Computed values

compound	space group	case	functional	remark	result	measured
rhombohedral Na2TaNbO6	R-3	-	HSE06@PBE	-	calculated smallest direct gap 4.230 eV	-
cubic barium calcium tungstate	-	+0.8% biaxial strain in the (001) plane	HSE06@PBE	-	calculated band gap 4.6 eV	unstrained Ba2CaWO6 (I4/m): optical gap = 3.6 eV (at room temperature, from the onset of optical absorption)
orthorhombic antimony telluride	Pnma	-	r2SCAN+rVV10	doubtful: the k-points may have missed a band edge, or a crossing of bands	calculated band gap 0.4 eV	Sb2Te3 (tetradymite, R-3m): band gap = 0.3 eV (298 K)
Pt5CoSi2Ge	Pm	-	MACE-MPA-0 (machine-learned potential)	-	shear modulus (Hill average) 43.68 GPa; Young's modulus (Hill average) 121.6 GPa; Poisson's ratio (Hill average) 0.392; longitudinal speed of sound in a polycrystal 4.086 km/s; transverse speed of sound in a polycrystal 1.720 km/s; elastic Debye temperature 237.3 K	-
Mg2PdZn	P4/mmm	-	PBEsol	-	density of states within about 0.2 eV of the Fermi level 0.299 states/eV per atom	-
trigonal ordered Ge0.25Si0.75O2	P3	-1% biaxial strain in the (0001) plane	PET-OMAD-S (machine-learned potential)	-	volume 16 Å³ per atom	-
CsCl-type ScRu	-	-	r2SCAN	without LO-TO splitting	highest zone-center phonon frequency 217 cm⁻¹	-
SiSn	F-43m	-	r2SCAN	-	volume 27 Å³ per atom	-